Computed values

When NbVPd2 (P4/mmm) (on the lattice of TaNbPd2) is calculated with HSE06 hybrid DFT, the density of states within about 0.2 eV of the Fermi level is 0.651 states/eV per atom and the mean Fermi velocity is 4.855 10⁵ m/s.

When Ru2NiPdP2 (P-4m2) is calculated with SevenNet-0 (machine-learned potential), the highest zone-centre vibration of the computed cell is 377.6 cm⁻¹ and the energy of mixing from RuPdP and RuNiP in the F-43m structure is 6.216 meV/atom.

When NbCu2 (I4/mmm) is calculated with rSCAN, the calculated band gap is 0.00 eV.

We ran PET-OMat-S (machine-learned potential) on NbRh (P2/m) (at 6 GPa) and found that its volume is 15.6 Å³/atom. When NbRh (P4/mmm) at ambient pressure is measured, the volume is 15.38 Å³/atom (diffraction).